Simulation summary

With LAK, we obtain for PbBiFeTiO₆ (#44) ((100)-plane biaxial strain: -0.5%) a largest spin moment on one atom of 4.059 μB.
With PBE, we obtain for K4CoSb2 (C2221) a largest spin moment on one atom of 2.050 μB.
With PBE, we obtain for Ni3Cu4 (C2/m) (+1.5% uniaxial strain along [010]) a largest spin moment on one atom of 0.178 μB.
Calculations on K2MnO2 (Ibam) with PBE+U yield a largest spin moment on one atom of 4.470 μB.
Calculations on Gd2CuO4 (I4/mmm) (-1.5% uniaxial strain along [110]) with PBEsol yield a largest spin moment on one atom of 6.772 μB, an energy relative to the unstrained cell of 3.018 meV/atom and a uniaxial stress, positive in tension of -4.853 GPa.
With r2SCAN, we obtain for Rb2Mn3SnF12 (R-3m) a largest spin moment on one atom of 4.610 μB.
With PBE, we obtain for rhombohedral BiFeO₃ (#161) (external pressure of 2 GPa) a largest spin moment on one atom of 3.506 μB. As measured, BiFeO3 (rhombohedrally distorted perovskite, R3c) at ambient pressure has an ordered moment of 4.11 μB (single crystal, for Fe).
With r2SCAN, we obtain for BaBe2FeO4 (P-62c) a largest spin moment on one atom of 3.560 μB.
With PBE, we obtain for rutile-type FeF₂ (-1% uniaxial strain parallel to [100]) a largest spin moment on one atom of 3.603 μB, an energy relative to the unstrained cell of 0.254 meV/atom and a uniaxial stress, positive in tension of -0.476 GPa. Measurements on unstrained FeF2 (rutile, P42/mnm) find an ordered moment of 4.05 μB (powder, for Fe, neutron diffraction).
With PBEsol, we obtain for MgFe₂O₄ (#141) ((100)-plane biaxial strain: +1.6%) a largest spin moment on one atom of 3.703 μB, an energy relative to the unstrained cell of 4.117 meV/atom and a mean in-plane stress, positive in tension of 4.163 GPa. Measurements on MgFe2O4 (spinel, Fd-3m) find an ordered moment of 2.48 μB (for Fe, Fe3+ on octahedral B site, 14 mol% Mg on A sites, neutron diffraction).
With r2SCAN, we obtain for CdMnTe₂ (#8) a largest spin moment on one atom of 4.220 μB.
Calculations on FePtGe₂ (#4) (+2.4% equibiaxial strain in (001), other strain components zero) with r2SCAN yield a largest spin moment on one atom of 2.487 μB.